At the GGA-PBE level, Ca₂SnPCl₃ in P4/mmm, No. 123 shows an average volume per atom of 27 Å3/atom.

At the BLYP level, the Ta-Co-Al compound TaCo₂Al in P4/mmm, No. 123 shows an electronic DOS in a window of about ±0.2 eV centered on the Fermi energy of 0.736 states/eV per atom and an average vF of 3.678 10⁵ m/s.

According to GGA-PBE, Na2TiMoO6 in P4/mmm has an average volume per atom of 12 Å3/atom.

When MnCl2 (R-3m) is measured, the formation enthalpy is -481.3 kJ/mol (298 K). According to rev-vdW-DF2, manganese chloride (MnCl₂) in C2/m, No. 12 has a formation enthalpy of -1.2 eV atom⁻¹.

According to SevenNet-0 (machine-learned potential), Sr2ZrRuO6 in I4/m (+3.6% uniaxial strain along [100]) has an average volume per atom of 14 Å3/atom.

Measurements on unstrained CdGeO3 (diopside type, C2/c) find a density of 5.7 g/cm³ (direct density measurement). According to GGA-PBEsol, CdGeO₃ in R3̄c, No. 167 (-1% biaxial strain in the (0001) plane) has a lattice parameter a of 5.226 Å, a cell length c of 13.02 Å, a density of 7.538 g cm⁻³, an average nearest-neighbour interatomic distance of 1.962 Å, a smallest first-neighbour distance of oxygen of 1.910 Å and a longest O bond length in the first coordination shell of 1.910 Å.

According to optB88-vdW, ZrSSe in P3m1, No. 156 has a compression modulus of 37 GPa.

At the GGA-PBE level, Hf₃Si₃N₈ in P6̄, No. 174 shows a formation enthalpy of -1.3 eV atom⁻¹.

At the GGA-PBEsol level, hafnium tantalum silicide (HfTaSi₂) in R3̄m, No. 166 (-2% uniaxial strain along [11-20]) shows an electronic DOS in a window of about ±0.2 eV centered on the Fermi energy of 0.530 states/eV per atom, an average vF of 4.700 10⁵ m/s, a strain energy of 1.923 meV/atom and an axial stress under uniaxial loading (tensile positive) of -1.692 GPa.

At the vdW-DF2 level, K₂ClBr in R3̄m, No. 166 (-3% biaxial strain in the (0001) plane, other dimensions held) (remark: without LO-TO splitting) shows a maximum zone-center phonon frequency (no LO-TO splitting) of 165 cm^-1.

At the rev-vdW-DF2 level, hafnium tin sulfide (HfSnS₄) in P3̄m1, No. 164 (-1.6% uniaxial strain along [11-20]) (remark: doubtful) shows an electron effective mass of 0.44 m0.

Measurements on WS2 (P63/mmc) at ambient pressure find a smallest direct gap of 2.0 eV (300 K, A exciton transition energy, exciton binding not added). At the rev-vdW-DF2 level, tungsten sulfide (WS₂) in P6₃/mmc, No. 194 (at 3 GPa) shows a theoretical smallest direct gap of 1.859 eV.

At the r2SCAN+D3(BJ) level, AlB₃Sb₄ in C2/m, No. 12 shows a d_avg (Sb site to first-shell neighbours) of 2.288 Å.

At the GGA-PBEsol level, B2 PdMn in Pm3̄m, No. 221 (+3% biaxial strain in the (110) plane, other dimensions held) (remark: doubtful) shows a strain energy of 23.62 meV/atom.

According to GGA-PBEsol, Mg₂MoN₂I in P6̄m2, No. 187 has an average volume per atom of 15 Å3/atom.

At the GGA-PBEsol level, the Ag-Zn compound AgZn in R3̄m, No. 166 shows an electronic DOS in a window of about ±0.2 eV centered on the Fermi energy of 0.281 states/eV per atom and a ΔE relative to P4/mmm of 17.89 meV/atom.

According to PET-OMat-S (machine-learned potential), BaSrCd4Sb4 in P2/m has a minimum optical phonon frequency ω_min at the Γ point (imaginary modes negative) of 40.98 cm^-1.

At the GGA-PBE level, CdHgSe2 in P-4m2 shows a minimum optical phonon frequency ω_min at the Γ point (imaginary modes negative) of 21.29 cm^-1.

According to PBE+D3(BJ), VSn3S4Se4 in P-3m1 has an electronic DOS in a window of about ±0.4 eV centered on the Fermi energy of 0.253 states/eV per atom, a spin polarization around the Fermi energy of 67.27 % and a maximum local spin moment of 1.285 Bohr magnetons.

According to GGA-PBEsol, barium iron niobium oxide (Ba₂FeNbO₆) in P4/mmm, No. 123 (+1.5% biaxial strain in the (001) plane) has an electronic DOS in a window of about ±0.2 eV centered on the Fermi energy of 0.266 states/eV per atom, a spin polarization around the Fermi energy of -38.73 %, a maximum local spin moment of 3.438 Bohr magnetons, a strain energy of 4.623 meV/atom and a mean in-plane stress σ∥ (positive = tensile) of 4.002 GPa.

According to PBE+D3(BJ), bismuth tantalum selenide (BiTaSe₄) in P6̄m2, No. 187 has a lattice parameter a of 3.557 Å, a cell length c of 13.24 Å, a density of 8.078 g cm⁻³ and an average nearest-neighbour interatomic distance of 2.754 Å.

According to r²SCAN, the Li-Pd-Ga compound LiPdGa₂ in Fm3̄m, No. 225 (+0.8% biaxial strain in the (001) plane) has an electronic DOS in a window of about ±0.2 eV centered on the Fermi energy of 0.213 states/eV per atom, an average vF of 11.12 10⁵ m/s, a strain energy of 0.349 meV/atom and a mean in-plane stress σ∥ (positive = tensile) of 0.527 GPa.

According to GGA-PBEsol, the La-Ti-Ga compound LaTiGa₄ in P6/mmm, No. 191 has an average volume per atom of 19 Å3/atom.

According to vdW-DF-cx, WVAs₂Cl₂ in P6̄m2, No. 187 (at 2 GPa) has an electronic DOS in a window of about ±0.2 eV centered on the Fermi energy of 0.605 states/eV per atom.

In the lab, AgCl (Fm-3m) shows a bulk modulus of 44 GPa. At the GGA-PBEsol level, rock-salt AgCl shows a compression modulus of 56 GPa.

At the GGA-PBEsol level, cesium oxide (CsO) in Immm, No. 71 (-1% biaxial strain in the (100) plane) shows a strain energy of 0.960 meV/atom and a mean in-plane stress σ∥ (positive = tensile) of -0.488 GPa.

At the GGA-PBEsol level, CeOSe in F4̄3m, No. 216 shows a formation enthalpy of -1.9 eV atom⁻¹.

According to PET-OMAD-S (machine-learned potential), SiGe₇ in P3m1, No. 156 (-3% uniaxial strain along [0001]) has a strain energy of 8.463 meV/atom and an axial stress under uniaxial loading (tensile positive) of -4.069 GPa.

According to GGA-PBEsol, L10 PtMn (+3% uniaxial strain along [001]) has a net magnetization of 0.0 μ_B/atom.

When unstrained MnFe2Si (Fm-3m) is measured, the volume is 10.92 Å³/atom (diffraction). According to MACE-MPA-0 (machine-learned potential), manganese iron silicide (MnFe₂Si) in R3̄m, No. 166 (-0.75% biaxial strain in the (11-20) plane) has an average volume per atom of 11 Å3/atom.

Measurements on Pt (Fm-3m) find a shear modulus of 61 GPa (fcc, commercial purity), a Young's modulus of 165 GPa (298 K), a C11 of 358 GPa (extrapolated to 0 K) and a C12 of 250.7 GPa (fcc, 298 K). At the revPBE level, Pt in Fm-3m shows an electronic DOS in a window of about ±0.2 eV centered on the Fermi energy of 1.907 states/eV per atom, an average vF of 4.046 10⁵ m/s, a GH of 51.41 GPa, a Hill Young's modulus EH of 143.8 GPa, a C11 of 293.1 GPa and a C12 of 209.3 GPa.

At the GGA-PBEsol level, Hf3ZrN4 in Pm-3m shows an electronic DOS in a window of about ±0.2 eV centered on the Fermi energy of 0.316 states/eV per atom.